With GGA-PBE, we obtain for MnF<sub>3</sub> in No. 221 a volume per atom of 14 Å^3/atom. Experiment gives MnF3 (C2/c) a volume of 12.55 Å³/atom (diffraction).
With r2SCAN+U, we obtain for NaFe<sub>2</sub>F<sub>6</sub> in No. 102 a calculated energy band gap of 1.0 eV.
With r²SCAN, we obtain for YFeCo in No. 74 a formation energy of -0.1 eV per atom.
With r²SCAN, we obtain for Ca<sub>2</sub>Ir<sub>6</sub>Pt<sub>3</sub>B<sub>6</sub> in No. 21 a volume per atom of 14 Å^3/atom.